{"formula": "AgCu7O4", "sg": "P2/m", "case": "substitutional Cl on the O site (4-fold site), site fraction 1/8", "xc": "DFT (PBEsol)", "mean distance from the doped site to its 4 nearest neighbours [Å]": 2.403, "change in volume per atom [%]": 2.469}
{"formula": "ordered Ta0.5Nb0.5N(1 0 0) surface", "sg": "Imm2", "case": "4.4 Å thick film", "xc": "WC", "density of states within about 0.2 eV of the Fermi level [states/eV per atom]": 0.795}
{"formula": "Hf4TiS2Se8", "sg": "P3m1", "case": "neutral Ti-on-Hf antisite (site 1 of 4), 45-atom cell, from the pure elements", "xc": "DFT (PBE)", "remark": "doubtful: it includes the strain energy of another functional's geometry", "formation energy [eV]": 0.77}
{"formula": "Sc4CdPb", "sg": "P-6m2", "case": "(11-20) surface, 5.0 Å film", "xc": "DFT (PBEsol)", "computed band gap [eV]": 0.00}
{"formula": "PdAu4", "sg": "C2/m", "xc": "EAM (force field)", "remark": "without LO-TO splitting", "highest zone-center phonon [cm⁻¹]": 144}
{"formula": "NiAs-type CrSe(10-10) surface", "case": "9.8 Å thick film", "xc": "BLYP", "remark": "not the ground state", "work function [eV]": 4.25}
{"formula": "Al3P2As", "sg": "P3m1", "case": "Ga substituting for Al (next to 4 P), 1 in 12", "xc": "DFT (PBEsol)", "substitution energy [eV]": 0.37}
{"formula": "ordered In0.5Al0.5Sb(11-20) surface", "sg": "R3m", "case": "11.2 Å thick film", "xc": "DFT (PBEsol)", "ionization energy [eV]": 4.72}
{"formula": "TiRhCu2Al8", "sg": "P422", "case": "neutral interstitial O, calculated in a cell of 24 atoms", "xc": "DFT (PBE)", "density of states within about 0.4 eV of the Fermi level [states/eV per atom]": 0.419}
{"formula": "HfTi3O8", "sg": "Cmmm", "case": "N substituting for O (site 2 of 3), 6.25% N", "xc": "DFT (PBE)", "net spin moment of the cell [μB]": 1, "largest spin moment on one atom [μB]": 0.451}
{"formula": "AlP3O9", "sg": "Cc", "experimental value": "AlP3O9 (phase not stated): density 2.78 g/cm³ (298 K)", "xc": "DFT (PBE)", "density [g/cm³]": 2.772, "mean distance to the nearest neighbour [Å]": 1.547, "lattice constant a [Å]": 13.07, "lattice constant b [Å]": 6.395, "lattice constant c [Å]": 9.382, "β of the conventional cell [°]": 126.3}
{"formula": "Zn3TeO2", "sg": "Cmc21", "xc": "PBE+D2", "remark": "doubtful: it includes the strain energy of another functional's geometry", "formation energy [eV per atom]": -1.02}
{"formula": "ordered CuIn0.5Ga0.5O2", "sg": "P-6m2", "case": "substitutional N on the O site (site 4 of 4), site fraction 1/24", "xc": "hybrid DFT (HSE06)", "computed widest gap near the Fermi level [eV]": 0.376, "computed gap between filled and empty levels [eV]": 0.000, "net spin moment of the cell [μB]": 1, "largest spin moment on one atom [μB]": 0.320}
{"formula": "ThRh2Si2(1 0 0) surface", "sg": "I4/mmm", "case": "8.1 Å thick film", "xc": "DFT (PBEsol)", "remark": "doubtful", "density of states within about 0.2 eV of the Fermi level [states/eV per atom]": 0.501}
{"formula": "Rh2O3(II)-type In2O3(1 0 0) surface", "case": "8.0 Å thick film", "experimental value": "In2O3 (Ia-3): ionisation energy 8.15 eV", "xc": "DFT (PBEsol)", "ionization energy [eV]": 5.81}
{"formula": "tetragonal SiS2", "sg": "I-42d", "case": "(110) surface, 6.0 Å film", "xc": "HSE06@PBE", "electron affinity [eV]": 4.15}
{"formula": "3R-TaS2", "experimental value": "TaS2 (phase not stated): formation enthalpy -354 kJ/mol (298.15 K)", "xc": "PBE+rVV10L", "formation energy [eV per atom]": -1.12}
{"formula": "ordered In0.5Ga0.5AlO3", "sg": "R3", "case": "neutral vacant Ga site, 40-atom supercell, referenced to the pure elements", "xc": "AM05", "remark": "doubtful: it includes the strain energy of another functional's geometry", "formation energy [eV]": 8.80}
{"formula": "Fe2Si(10-10) surface", "sg": "P-3m1", "case": "6.8 Å thick film", "xc": "DFT (PBE)", "density of states within about 0.2 eV of the Fermi level [states/eV per atom]": 0.812, "spin polarisation near the Fermi level [%]": -20.57, "largest spin moment on one atom [μB]": 2.328}
{"formula": "TiMoN(1 0 0) surface", "sg": "I-4m2", "case": "8.5 Å thick film", "xc": "DFT-LDA", "remark": "doubtful: it includes the strain energy of another functional's geometry", "surface energy [J/m²]": 2.36}
{"formula": "CoPt2Ni", "sg": "Cmmm", "xc": "EAM (force field)", "shear modulus (Hill average) [GPa]": 60.98, "Young's modulus (Hill average) [GPa]": 167.7, "Poisson's ratio (Hill average)": 0.375}
{"formula": "CaSeO3", "sg": "Pnma", "xc": "DFT (r2SCAN)", "remark": "doubtful: it includes the strain energy of another functional's geometry", "formation energy [eV per atom]": -2.04}
{"formula": "KFe2As2", "sg": "I4/mmm", "experimental value": "a = 3.825, c = 13.785 Å (1.7 K, neutron powder diffraction)", "xc": "DFT (PBE)", "lattice constant a [Å]": 3.739, "lattice constant c [Å]": 14.23, "density [g/cm³]": 5.016, "mean distance to the nearest neighbour [Å]": 2.554, "shortest distance between two atoms [Å]": 2.340}
{"formula": "ordered In0.5Ga0.5Se", "case": "ultrathin sheet", "xc": "DFT (r2SCAN)", "lattice constant a [Å]": 3.892, "lattice constant b [Å]": 10.55, "height between the outermost atoms [Å]": 3.264}
{"formula": "BiSbSe2Te", "sg": "R3m", "case": "neutral Bi-on-Sb antisite defect, calculated in a cell of 35 atoms", "xc": "PBE+D3(BJ)", "mean outward shift of the defect site's first shell of neighbours [Å]": 0.059, "largest shift of a host atom [Å]": 0.094}
{"formula": "ordered Cs0.5Rb0.5H", "sg": "R-3m", "case": "neutral Rb-on-Cs antisite defect, 28-atom supercell, referenced to the pure elements", "xc": "DFT-LDA", "formation energy [eV]": 0.12}
{"formula": "LiMnS2(11-20) surface", "sg": "R-3m", "case": "7.0 Å thick film", "xc": "DFT (PBE)", "remark": "not the ground state", "largest spin moment on one atom [μB]": 3.901}
{"formula": "Al2InGa3N6", "sg": "C2/m", "xc": "PET-OMat-S (machine-learned potential)", "formation energy [eV per atom]": -0.32}
{"formula": "MgO", "case": "(001)-oriented film, thickness ≈ 8 Å, Cd substituted for the outermost Mg", "xc": "HSE06@PBE", "computed band gap [eV]": 1.53}
{"formula": "ordered Sb2S1.5Te1.5", "case": "neutral S-on-Sb antisite defect (next to 2 S and 4 Te) in a sheet, calculated in a cell of 20 atoms", "xc": "RPBE", "remark": "doubtful", "work function [eV]": 5.81}
{"formula": "MoS2", "case": "ultrathin sheet", "xc": "hybrid DFT (HSE06)", "electron affinity [eV]": 4.16}
{"formula": "B4N3P", "sg": "R-3m", "case": "ultrathin sheet, layer count 5", "xc": "r2SCAN+D3(BJ)", "mean distance to the nearest neighbour [Å]": 1.509, "height between the outermost atoms [Å]": 16.80, "mean spacing of the layers [Å]": 3.899}